Simulation summary

compound & symmetry & case & functional & volume [Å³ per atom] & experiment \\
\hline
NbN & P6$_3$mc, No. 186 & - & DFT (PBEsol) & 12.9 & NbN (Fm-3m): volume 10.52 Å³/atom (diffraction) \\
ordered Mg$_{0.75}$Zn$_{0.25}$O & Pm$\bar{3}$m, No. 221 & - & r2SCAN meta-GGA & 9.4 & - \\
PtNi$_4$ & R$\bar{3}$m, No. 166 & +2% biaxial strain in the (0001) plane & PET-OMat-S (machine-learned potential) & 12.4 & - \\
ordered Ge$_{0.5}$Si$_{0.5}$O$_2$ & Pmmm, No. 47 & - & rigid-ion Morse (force field) & 8.9 & - \\
In4PAs2Sb & R3m & -0.75% biaxial strain in the (0001) plane & DFT (PBE) & 30.1 & - \\
TaCoAl$_2$ & Fmmm, No. 69 & -1.6% uniaxial strain along [010] & PET-OMat-S (machine-learned potential) & 14.7 & - \\
Tl2SbBi & P4/mmm & - & DFT-LDA & 28.7 & - \\
MgYAuPb & F$\bar{4}$3m, No. 216 & - & MS2 & 22.8 & - \\
Hf$_2$TaC$_3$ & C2/m, No. 12 & - & DFT (PBEsol) & 11.8 & - \\
FeSb3 & Im-3 & - & MACE-MPA-0 (machine-learned potential) & 23.8 & - \\
Nb2MoReS8 & Pmm2 & +1.6% uniaxial strain along [100] & PBE+D3(BJ) & 17.9 & - \\
L10 PdFe & - & - & DFT (PBE) & 14.0 & - \\
spinel Co$_2$SiO$_4$ & - & +1% uniaxial strain along [001] & MACE-MPA-0 (machine-learned potential) & 10.0 & unstrained Co2SiO4 (Pnma): volume 10.51 Å³/atom (55 K, diffraction) \\
AgCuAs2S2 & Pmc21 & +1.6% uniaxial strain along [100] & DFT (PBEsol) & 20.8 & - \\
Ga3AlSb4 & P-4m2 & - & DFT-LDA & 27.9 & - \\
YSi$_2$NbO$_8$ & I$\bar{4}$, No. 82 & +0.75% biaxial strain in the (100) plane & SevenNet-0+D3(BJ) (machine-learned potential) & 10.2 & - \\